Calculated properties

Q: What does r2SCAN+rVV10 give for SrS·2H2O (P4mm)?
A: The V/N is 11 Å3/atom.

Q: What does r2SCAN+D4 give for LuBiTe2S (Pnma)?
A: The calculated E_gap is 1.5 eV.

Task: estimate the PBE result for NbNiB (F4̄3m).
Answer: magnetic moment 0.0 μB per atom

Task: estimate the r2SCAN+rVV10 result for Sr₂P₂Se₆ (P2₁/c).
Answer: ρ 4.43 g cm⁻³, ΔE vs. competing phases -154 meV atom⁻¹ and cohesive energy (E_coh) 3.86 eV/atom

Task: estimate the PBE result for Mo₂SiS (P6̄m2).
Answer: shear modulus 114 GPa and Young's modulus 288 GPa

Q: What does r2SCAN give for Ra₂NdBiO₆ (R3̄m)?
A: The V/N is 18 Å3/atom.

Task: estimate the r2SCAN+rVV10 result for LaCrOsO₆ (P3̄1c).
Answer: calculated E_gap 0.0 eV

Q: What does optB86b-vdW give for demicheleite-(Br) (BiSBr)?
A: The ΔH_f is -0.6 eV/atom.
In the lab, it shows a formation enthalpy of -168.2 kJ/mol (powder, 298 K, decomposition pressure measurements).

Task: estimate the r2SCAN+rVV10 result for TlPbBr₃ (Cmcm).
Answer: bulk elastic modulus 25 GPa

Task: estimate the r2SCAN result for Gd₂Rh₆B (Fm3̄m).
Answer: V/N 15 Å3/atom

Task: estimate the r2SCANh result for LiMgAlF₆ (P312).
Answer: V/N 10 Å3/atom

Task: estimate the r2SCAN+U result for Ni9Si2O15 (P1).
Answer: ρ 5.31 g cm⁻³

Q: What does r2SCAN+U+rVV10 give for LiTl₂FeCl₆ (P3̄m1)?
A: The V/N is 24 Å3/atom.

Task: estimate the optB86b-vdW result for ZnRe₂O₈ (P3̄m1).
Answer: magnetic moment 0.0 μB per atom

Task: estimate the r2SCAN result for Cs₃V₂Br₇ (Cmmm).
Answer: ΔH_f -1.7 eV/atom

Task: estimate the r2SCAN+rVV10 result for Cs₂NiI₂Br₄ (I4/mmm).
Answer: ρ 4.88 g cm⁻³, ΔE vs. competing phases 79 meV atom⁻¹ and cohesive energy (E_coh) 2.81 eV/atom

Task: estimate the r2SCAN result for Na2Co3S4 (Cm).
Answer: ΔH_f -0.7 eV/atom

Task: estimate the r2SCAN result for Dy2SiTe (P63/mmc).
Answer: Dy d partial density of states at the Fermi level 0.15 per eV per Dy atom

Task: estimate the r2SCAN0 result for vaterite CaCO₃ (C2 model).
Answer: calculated E_gap 8.2 eV

Q: What does HSE06 give for Li₃Lu₃W₂O₁₂ (Ia3̄d)?
A: The ΔH_f is -2.8 eV/atom.

Q: What does PBEsol give for anti-CdI2-type Ti₂O?
A: The magnetic moment is 0.0 μB per atom.

Q: What does r2SCAN give for Pd₂VSn (I4/mmm)?
A: The V/N is 16 Å3/atom.

Q: What does PBE give for MnOBr (R3̄)?
A: The ρ is 4.41 g cm⁻³ and the cohesive energy (E_coh) is 3.97 eV/atom.

Task: estimate the r2SCAN result for Li₄BeZnGe₂ (R3m).
Answer: magnetic moment 0.0 μB per atom

Task: estimate the r2SCAN+rVV10 result for KCu₃S₂ (P3̄m1).
Answer: V/N 22 Å3/atom
Experiment gives KCu3S2 (C2/m) a volume of 18.23 Å³/atom (diffraction).

Q: What does r2SCAN+U give for K3MoAsF5 (C2/m)?
A: The ΔH_f is -2.5 eV/atom.

Task: estimate the HSE06 result for cubic K₂MnF₆.
Answer: calculated smallest direct gap 5.80 eV

Task: estimate the r2SCAN+rVV10 result for Ta₃SI₆Br (P3m1).
Answer: ΔH_f -0.7 eV/atom

Q: What does DD-r2SCANH give for Si₃O₄F₄ (P2₁2₁2₁)?
A: The calculated E_gap is 12.0 eV.

Task: estimate the r2SCAN result for YFe₂B₂ (I4/mmm).
Answer: shear modulus 87 GPa and Young's modulus 217 GPa

Q: What does vdW-DF3-opt2 give for α-PtO₂ (P3̄m1)?
A: The V/N is 12 Å3/atom.

Task: estimate the r2SCAN result for La₂Ni₃Rh (R3̄m).
Answer: calculated E_gap 0.0 eV